How well do first-principles methods describe CaCuAs (P63/mmc)?

Lattice constant a. Measurements give 4.188 Å (powder XRD). Calculations give 4.157 Å with DFT-r2SCAN and 4.137 Å with DFT-PBEsol.

Lattice constant c. Measurements give 7.872 Å (powder XRD). Calculations give 7.846 Å with DFT-PBEsol and 7.95 Å with DFT-r2SCAN.